First-principles data

According to r2SCANh, tetragonal rubidium calcium magnesium antimonide (Rb<sub>2</sub>CaMgSb<sub>2</sub>) in P-4m2, no. 115 has a computed minimum direct band gap of 2.084 eV.
According to DFT (r2SCAN), tetragonal calcium telluride (CaTe<sub>2</sub>) in I4/mcm, no. 140 has a computed minimum direct band gap of 1.498 eV.
At the HSEsol level, Sr2OS in R-3m shows a computed minimum direct band gap of 3.781 eV.
At the DFT (r2SCAN) level, B8 MgTe (+4.5% shear, axes [1-100] and [11-20]) shows a computed minimum direct band gap of 2.734 eV. Experiment gives unstrained MgTe (F-43m) a band gap of 3.67 eV (2 K).